First-principles data

formula; space group; system; experimental value; method; remark; result
Zr₂TiS₂Se₄; P3m1, No. 156; -; -; r2SCAN+rVV10; -; theoretical Eg (direct) 0.258 eV
Cu₂FeGeSe₄; I4̄2m, No. 121; -; -; PBEsol+DMFT; -; "largest screened d-shell local moment in the paramagnetic phase 3.831 Bohr magnetons; largest instantaneous d-shell magnetic moment 3.876 Bohr magnetons"
YNi₄Si; Cmmm, No. 65; -; -; RPA@r2SCAN; -; ΔHf -0.56 eV atom⁻¹
CdCo₂P₂; I4/mmm, No. 139; -0.75% biaxial strain in the (100) plane; -; HSE06 hybrid DFT; without LO-TO splitting; highest-frequency Γ mode without LO–TO splitting 531 cm^-1
hexagonal diamond Si; P63/mmc; -1% uniaxial strain along [0001]; unstrained Si (4-layer polytype, P63/mmc): highest zone-centre phonon = 516 cm⁻¹ (powder, Raman at room temperature); DFT-LDA; without LO-TO splitting; highest-frequency Γ mode without LO–TO splitting 514 cm^-1
MgSnCl₆; R3̄, No. 148; -; -; r2SCAN-L; -; ΔHf -1.40 eV atom⁻¹
Ga3NAs2; P3m1; at 6 GPa; -; GGA-PBEsol; -; average volume per atom 17.6 Å³/atom
Zr₂TaSiC₄; P3m1, No. 156; -; -; r2SCAN meta-GGA; -; density of states N(E) averaged over approximately EF ± 0.2 eV 0.381 states/eV per atom
Ta2Se; P4/nmm; -; -; rVV10; without LO-TO splitting; highest-frequency Γ mode without LO–TO splitting 203 cm^-1
TiMo₆; R3̄m, No. 166; -; -; r2SCAN meta-GGA; -; density of states N(E) averaged over approximately EF ± 0.2 eV 0.477 states/eV per atom
LuCuOS; P4/nmm; at 5 GPa; -; r2SCAN meta-GGA; -; static k value 17.9
InGa5BSb7; R3m; -; -; r2SCAN meta-GGA; -; "volumetric mass density 5.584 g/cm3; average nearest-neighbour interatomic distance 2.590 Å; unit cell dimension a 4.294 Å; lattice parameter c 74.10 Å; average distance from the Sb site to its first coordination shell 2.638 Å"
Rb₅NaO₂Te; P4/mmm, No. 123; -; -; GGA-PBEsol; -; ΔHf -1.00 eV atom⁻¹
LiBrF₂; P6₃/mmc, No. 194; -; -; GGA-PBEsol; doubtful; "mean clamped-ion dielectric constant 2.797; long-wavelength refractive index n∞ averaged over polarisation directions 1.673"
GaAlSSe2; Cc; -; -; HSE06 hybrid DFT; without LO-TO splitting; highest-frequency Γ mode without LO–TO splitting 483 cm^-1
Fe₃Ir₄Ga; P4/mmm, No. 123; -; -; WC; -; "density of states N(E) averaged over approximately EF ± 0.2 eV 0.997 states/eV per atom; spin polarisation in the vicinity of the Fermi level -27.80 %; max. atomic spin moment ms 3.098 Bohr magnetons"
Al₅PAsSb₃; Imm2, No. 44; at 1 GPa; -; evGW0@r2SCAN; -; theoretical Eg (direct) 1.712 eV
Sn₄SiS₄Se₆; P3m1, No. 156; -; -; PET-OMAD-S+D3(BJ) (machine-learned potential); -; "modulus of rigidity (Hill average) 23.06 GPa; isotropic Young's modulus in the Voigt–Reuss–Hill (VRH) scheme 58.84 GPa; elastic constant C11 118.2 GPa; elastic constant C12 41.70 GPa; elastic constant C13 25.84 GPa; elastic constant C33 38.68 GPa"
C6N6O3; P63/m; -; -; HSE06+D3(BJ); -; electron effective mass m* 2.69 m_0
VFeSb; P63/mmc; -1.5% uniaxial strain along [1-100]; -; MS-PBEl; -; density of states N(E) averaged over approximately EF ± 0.2 eV 0.672 states/eV per atom
In₃Ga₂AlP₂As₄; P1, No. 1; -; -; rSCAN; doubtful: it includes the strain energy of another functional's geometry; energy of mixing ΔE_mix (reference states: Ga₅AlP₂As₄ and In₅AlP₂As₄, both in space group R3) 9.791 meV atom⁻¹
TaMo₂WN₄; Amm2, No. 38; -; -; GGA-PBEsol; -; "density of states N(E) averaged over approximately EF ± 0.4 eV 0.429 states/eV per atom; modulus of rigidity (Hill average) 191.1 GPa; isotropic Young's modulus in the Voigt–Reuss–Hill (VRH) scheme 490.4 GPa; highest Γ-point phonon frequency of the simulation cell 625.9 cm^-1; energy of mixing ΔE_mix (reference states: Mo₃WN₄ and Ta₃WN₄, both in space group P6̄m2) -5.684 meV atom⁻¹; polycrystalline Poisson's ratio ν (Hill average) 0.283"
SnCd₄Se₂Te₃; R3m, No. 160; -; -; r2SCAN meta-GGA; -; average volume per atom 26.7 Å³/atom
CuAuS₄Cl₂; C2, No. 5; -; -; HSE06+D3; -; theoretical band gap 1.50 eV
In₄NPSbAs; I4̄, No. 82; -; -; GGA-PBEsol; -; ΔHf -0.04 eV atom⁻¹
Sc₂AlN₃; P2₁/m, No. 11; -; -; WC; -; theoretical Eg (direct) 0.329 eV
YSc₂Rh₃Ni₆; C2/m, No. 12; -; -; r2SCAN+rVV10; -; average volume per atom 13.7 Å³/atom
TiCu₄Al₃; P4/mmm, No. 123; -; -; GGA-PBEsol; -; bulk elastic modulus 138 GPa
Li₂AgGa₃O₆; C2/m, No. 12; -; -; HSE06 hybrid DFT; -; electron effective mass m* 0.47 m_0
WRuSiGe₃; Amm2, No. 38; -; -; MS-B86bl; doubtful: it includes the strain energy of another functional's geometry; ΔHf -0.03 eV atom⁻¹
Ti2NbIn; P4/mmm; -; -; GGA-PBEsol; -; "basal-plane resistivity due to electron-phonon scattering at 300 K 28.25 μΩ cm; phonon-limited electrical resistivity ρc at 300 K 70.74 μΩ cm; λe-ph 0.612; mean free path of electrons at 300 K 3.022 nm"
AgScO₂; P6₃/mmc, No. 194; -; AgScO2 (R-3m): optical gap = 3.8 eV (powder, diffuse reflectance); Hartree-Fock; -; theoretical band gap 11.51 eV